Calculated properties

tetragonal ordered MgS0.8Se0.2 (space group No. 119); DFT-LDA; volume 23 Å³ per atom
CaPbTi2O6 (space group P4mm), at 10 GPa; MACE-MPA-0 (machine-learned potential); volume 12 Å³ per atom
CdGa2SnO6 (space group P-3m1); PBE+D3(BJ); volume 12 Å³ per atom
Ruddlesden-Popper Ba2ZrO4 (space group I4/mmm), +1.5% uniaxial strain along [110]; PET-OMAD-S+D3(BJ) (machine-learned potential); volume 16 Å³ per atom [experiment: unstrained Ba2ZrO4 (I4/mmm): volume 17.16 Å³/atom (diffraction)]
Ti4IrAg3 (space group P4/mmm); DFT (PBE); volume 17 Å³ per atom
cubic CaHg5 (space group No. 216); PET-MAD-S 1.6 (machine-learned potential); volume 27 Å³ per atom
ScVAs3I3 (space group Pm); PBE+D3(BJ); volume 28 Å³ per atom
W2MoSi6 (space group C222), +3% uniaxial strain along [100]; MACE-MPA-0 (machine-learned potential); volume 14 Å³ per atom
tetragonal Sr2ZrNbO6 (space group No. 123), starting from the P4/mmm structure; AM05; volume 14 Å³ per atom
monoclinic Cs4As3Cl3 (space group No. 8); DFT (PBEsol); volume 40 Å³ per atom
hexagonal Zn4FeGaO7 (space group No. 194); PBE+U; volume 12 Å³ per atom
trigonal VTaHfC3 (space group No. 156); DFT (PBE); volume 11 Å³ per atom